| Formula | Symmetry | System | Functional | Remark | Result | experiment |
|---|---|---|---|---|---|---|
| BaRhAl6 | P4/mmm | V_Al[0] (next to 3 Al and 2 Rh), 32-site supercell | DFT (r2SCAN) | - | average outward relaxation of the first-neighbor shell around the defect -0.054 Å; largest displacement of a host atom 0.181 Å | - |
| YIr2O6 | P-31m | - | DFT (r2SCAN) | not the ground state | net spin moment 0.3 μB per atom | - |
| Ru4RhNi | P3m1 | - | PET-OMat-S (machine-learned potential) | - | E_f 0.1 eV/atom | - |
| Hf2ZrS2Se4 | - | freestanding sheet | hybrid DFT (HSE06) | - | valence band maximum below the vacuum level 6.4 eV | - |
| Ba2InO3F (100) | P4/nmm | 8.3 Å slab | optPBE-vdW | doubtful: it includes the strain energy of another functional's geometry | γ_surf 0.8 J m-2 | - |
| YHfSb (001) | P4/nmm | 8.1 Å slab | DFT (r2SCAN) | doubtful | N(E) within ~0.2 eV of EF 0.665 states/eV per atom | - |
| Ca2Zn3Ga4Si | C222 | Hg_Ga (site 2 of 3), 1 in every 12 substituted | DFT (r2SCAN) | doubtful | ΔE_sub 0.4 eV | - |
| Hf2V3W4 | Immm | - | PET-MAD-S 1.6 (machine-learned potential) | - | E_f 0.0 eV/atom | - |
| gallium orthotantalate (GaTaO4) | Pbcn | (010) surface plane, 17.4 Å slab | DFT (PBEsol) | - | electron affinity χ 4.0 eV | - |
| TaW4Mo | P-3m1 | - | DFT (PBEsol) | without LO-TO splitting | maximum zone-center phonon frequency (no LO-TO splitting) 249 cm⁻¹ | - |
| silver aluminum disulfide (AgAlS2) | P3m1 | Cd_Ag, 1 in every 9 substituted | DFT (r2SCAN) | - | theoretical largest energy gap near the Fermi level 2.020 eV; theoretical energy gap between occupied and unoccupied states 0.000 eV | undoped AgAlS2 (chalcopyrite, I-42d): band gap 3.13 eV |
| ordered Ag8Si0.5Ge0.5 | C2/m | - | DFT (PBEsol) | - | bulk modulus B0 118 GPa | - |
| rhenium ditelluride (ReTe2) | - | V_Te[0] (site 3 of 4) in a sheet, 36-site supercell | hybrid DFT (HSE06) | - | valence band maximum below the vacuum level 4.8 eV | - |
| Zr3FeSi3 | C2/m | Ga_Si (next to 3 Fe), 1 in every 18 substituted | DFT (PBEsol) | - | N(E) within ~0.4 eV of EF 0.555 states/eV per atom | - |
| KTaO3 | R-3 | - | hybrid DFT (HSE06) | - | average volume per atom 15 Å^3/atom | KTaO3 (Pm-3m): volume 12.69 Å³/atom (298 K, diffraction) |
| Sr2MgAu | P4/mmm | - | DFT (PBEsol) | - | N(E) within ~0.2 eV of EF 0.774 states/eV per atom; polycrystalline shear modulus in the Voigt-Reuss-Hill approximation 15.85 GPa; polycrystalline Young's modulus (Hill) 40.18 GPa; second-order elastic constant C11 55.21 GPa; second-order elastic constant C12 18.16 GPa; second-order elastic constant C13 21.67 GPa | - |